2H-aluminum nitride (on the r2SCAN structure) was studied in r2SCAN with independent particles and r2SCAN's gap, at long wavelengths, where its optical refractive index equals 2.05 and its double refraction equals 0.0404. Measurements on AlN (P63mc) find a refractive index of 2.2 (wurtzite, 300 K).
tetragonal beryllium sulphate (I-4) was studied in revPBE+D3, where its enthalpy of formation equals -1.71 eV/atom. Experimentally, it has a formation enthalpy of -1194.5 kJ/mol (α, tetragonal, 298 K).
Within PBEsol, KClO4 (Pnma) is found to have a mean atomic volume of 15.2 A^3/atom. When KClO4 (Pnma) is measured, the volume is 14.80 Å³/atom (120 K, diffraction).
orthorhombic Ba3P3O10Cl (Pca21) was studied in B3LYP, where its theoretical smallest direct gap equals 7.17 eV.
inverse spinel CuFe2O4 (Imma) was studied in HSEsol, where its theoretical energy gap equals 2.47 eV.
monoclinic Rb2Zn3Se4O12 (P21/c) was studied in PBE, where its lattice constant a equals 14.343 Å, its b-axis length equals 7.353 Å, its unit-cell edge length c equals 15.239 Å and its β angle equals 95.19 deg.
Within RPBE, perovskite potassium copper trifluoride (I4/mcm) is found to have a highest Γ-point phonon frequency including LO-TO splitting of 490 cm⁻¹.
orthorhombic In2La2BaS7 (Pbam) (on the r2SCAN structure) was studied in G0W0@HSE06, where its theoretical energy gap equals 2.61 eV.
orthorhombic CdYCsSe3 (Cmcm) was studied in vdW-DF3-opt2, where its lattice constant a equals 4.241 Å, its b-axis length equals 15.768 Å and its unit-cell edge length c equals 11.042 Å. Experimentally, it has a = 4.239, b = 15.819, c = 11.064 Å (153 K, diffraction, on the paper's own axes).
Li2MoO4 (R-3) was studied in vdW-DF-cx, where its vL equals 4.57 km/s, its transverse speed of sound equals 2.27 km/s and its Debye temperature TD equals 311 K.
Within r2SCAN, beta-silver(I) iodide is found to have a modulus of elasticity in shear (isotropic) of 4.94 GPa, an isotropic Young's modulus of 14.0 GPa, a ν_iso of 0.419, an elastic constant C11 of 35.6 GPa, an elastic constant C12 of 26.5 GPa and an elastic constant C13 of 24.1 GPa. As measured, it has a shear modulus of 4.4 GPa (β), a Young's modulus of 12 GPa (β), a Poisson's ratio of 0.4 (β), a C11 of 29.3 GPa (wurtzite, 298 K), a C12 of 21.3 GPa (wurtzite, 298 K) and a C13 of 19.6 GPa (wurtzite, 298 K).
spinel zinc cobaltite was studied in optB88-vdW, where its theoretical energy gap equals 0.89 eV. As measured, ZnCo2O4 (Fd-3m) has an optical gap of 2.26 eV (film, optical transmission).